Simulation summary

NaAgF2 [R-3m] was studied in r2SCAN, where its computed widest DOS gap near the Fermi level EF equals 2.445 eV and its computed gap between the highest occupied and lowest unoccupied levels equals 2.445 eV.
A S_Se center (next to 1 Hg and 3 Zn) in HgZn3Se3Te [Pm] (doped with 8.33% sulfur) was studied in M06-2X, where its computed widest DOS gap near the Fermi level EF equals 3.699 eV and its computed gap between the highest occupied and lowest unoccupied levels equals 3.699 eV.
Within HSE06, a Hg_Cu center in 2H-YCuO2 [P63/mmc] (1 in every 8 substituted) is found to have a computed widest DOS gap near the Fermi level EF of 1.333 eV, a computed gap between the highest occupied and lowest unoccupied levels of 1.084 eV, a M_tot per cell of 1 Bohr magnetons and a highest spin magnetic moment among all atomic sites of 0.201 Bohr magnetons. Experimentally, undoped YCuO2 (phase not stated) has an optical gap of 3.5 eV.
A neutral Ag-on-P antisite in AgCd3PS6 [Cc] (44-atom cell) was studied in HSE06, where its computed widest DOS gap near the Fermi level EF equals 1.813 eV and its computed gap between the highest occupied and lowest unoccupied levels equals 0.525 eV.
A S_O center (next to 1 Ti) in potassium dititanate (K2Ti2O5) [C2/m] (1 in every 20 substituted) was studied in BEEF-vdW, where its computed widest DOS gap near the Fermi level EF equals 2.913 eV and its computed gap between the highest occupied and lowest unoccupied levels equals 2.913 eV.
A neutral Se-on-Sb antisite in β-KP2SbSe6 [P21] (40-atom cell) was studied in LDA, where its computed widest DOS gap near the Fermi level EF equals 1.144 eV and its computed gap between the highest occupied and lowest unoccupied levels equals 0.203 eV.
Within HSE06+D3(BJ), a N_S center (site 6 of 6) in HfTiS3Se [Cm] (1 in every 18 substituted) is found to have a computed widest DOS gap near the Fermi level EF of 0.742 eV and a computed gap between the highest occupied and lowest unoccupied levels of 0.000 eV.
A neutral Li vacancy in Rb2LiRhH6 [P-3m1] (60-atom cell) was studied in HSE06, where its computed widest DOS gap near the Fermi level EF equals 2.820 eV, its computed gap between the highest occupied and lowest unoccupied levels equals 0.784 eV, its M_tot per cell equals 1 Bohr magnetons and its highest spin magnetic moment among all atomic sites equals 0.273 Bohr magnetons.
Within HSE06, a Ni_Ag center (5-fold site) in disilver hydrogen phosphate (Ag2HPO4) [P3112] (1 in every 6 substituted) (remark: doubtful: the moment doesn't fit the electron count, so bands are partly filled on this k-mesh) is found to have a computed widest DOS gap near the Fermi level EF of 1.289 eV, a computed gap between the highest occupied and lowest unoccupied levels of 0.000 eV, a M_tot per cell of 1.5 Bohr magnetons and a highest spin magnetic moment among all atomic sites of 1.740 Bohr magnetons.
A Te_S center in a sheet of InGeS3 (doped with 4.17% tellurium) was studied in HISS, where its computed widest DOS gap near the Fermi level EF equals 3.014 eV and its computed gap between the highest occupied and lowest unoccupied levels equals 3.014 eV.
Within GW (G₀W₀@r2SCAN), a neutral In_Ga center (site 4 of 4) in In2Ga2P3As [P1] (supercell of 32 atoms) is found to have a computed widest DOS gap near the Fermi level EF of 1.232 eV and a computed gap between the highest occupied and lowest unoccupied levels of 1.232 eV.
Within HISS, As substituting for S (next to 1 Hf) in Ba2HfOS3 [Immm] (1 in 15) is found to have a computed widest DOS gap near the Fermi level EF of 1.795 eV, a computed gap between the highest occupied and lowest unoccupied levels of 1.795 eV, a M_tot per cell of 1 Bohr magnetons and a highest spin magnetic moment among all atomic sites of 0.532 Bohr magnetons.
Within GW (G₀W₀@r2SCAN), an Au_Ni center in Ni2VPO7 [Cm] (1 in every 6 substituted) is found to have a computed widest DOS gap near the Fermi level EF of 1.880 eV and a computed gap between the highest occupied and lowest unoccupied levels of 1.880 eV.
As substituting for Te (site 1 of 3) in Ga8Te3Se5 [Pm] (1 in 6) was studied in HSE06+D3(BJ), where its computed widest DOS gap near the Fermi level EF equals 1.219 eV and its computed gap between the highest occupied and lowest unoccupied levels equals 0.000 eV.
A Se_S center (site 2 of 3) in Sr2SiS4 [P21/m] (1 in every 16 substituted) was studied in r2SCAN, where its computed widest DOS gap near the Fermi level EF equals 3.311 eV and its computed gap between the highest occupied and lowest unoccupied levels equals 3.311 eV. As measured, undoped Sr2SiS4 (monoclinic P21/m) has a band gap of 4.35 eV (powder, diffuse reflectance).
A neutral V_Se center (site 2 of 4) in Zn2SSe [Cm] (supercell of 32 atoms) was studied in r2SCAN+rVV10, where its computed widest DOS gap near the Fermi level EF equals 2.089 eV and its computed gap between the highest occupied and lowest unoccupied levels equals 2.089 eV.
Ga substituting for Zn (site 2 of 4) in Zn4S3Se [Pmc21] (1 in 16) was studied in HSE06, where its computed widest DOS gap near the Fermi level EF equals 1.866 eV and its computed gap between the highest occupied and lowest unoccupied levels equals 0.000 eV.
Within DD-r2SCANH, rutile germanium(IV) oxide [P42/mnm] is found to have a computed widest DOS gap near the Fermi level EF of 4.978 eV and a computed gap between the highest occupied and lowest unoccupied levels of 4.978 eV. In the lab, it shows a band gap of 4.6 eV (rutile, single crystal, spectroscopic ellipsometry).
Ag2CdSnS4 [Pm] was studied in HSE06, where its computed widest DOS gap near the Fermi level EF equals 0.435 eV and its computed gap between the highest occupied and lowest unoccupied levels equals 0.435 eV.
Within DD-r2SCANH, a W_Ti center in ordered inverse spinel dimagnesium titanate (1 in every 4 substituted) is found to have a computed widest DOS gap near the Fermi level EF of 3.284 eV, a computed gap between the highest occupied and lowest unoccupied levels of 2.598 eV, a M_tot per cell of 2 Bohr magnetons and a highest spin magnetic moment among all atomic sites of 1.433 Bohr magnetons.
Within HSE06, an As_Se center (site 1 of 3) in Hg4Zn2Se3Te3 [Pm] (1 in every 6 substituted) is found to have a computed widest DOS gap near the Fermi level EF of 0.322 eV and a computed gap between the highest occupied and lowest unoccupied levels of 0.000 eV.
A neutral S_i center in In3GaSe2S2 [Cm] (supercell of 24 atoms) was studied in TASK, where its computed widest DOS gap near the Fermi level EF equals 2.035 eV and its computed gap between the highest occupied and lowest unoccupied levels equals 2.035 eV.
Within HSE06, La3TaO7 [P-1] is found to have a computed widest DOS gap near the Fermi level EF of 5.229 eV and a computed gap between the highest occupied and lowest unoccupied levels of 5.229 eV. In experiments on La3TaO7 (orthorhombic weberite, Cmcm), the band gap is 4.6 eV.
Within HSE06+D3(BJ), Bi substituting for Te in SbTeBr [C2/m] (1 in 12) is found to have a computed widest DOS gap near the Fermi level EF of 0.803 eV, a computed gap between the highest occupied and lowest unoccupied levels of 0.020 eV, a M_tot per cell of 0.999 Bohr magnetons and a highest spin magnetic moment among all atomic sites of 0.173 Bohr magnetons.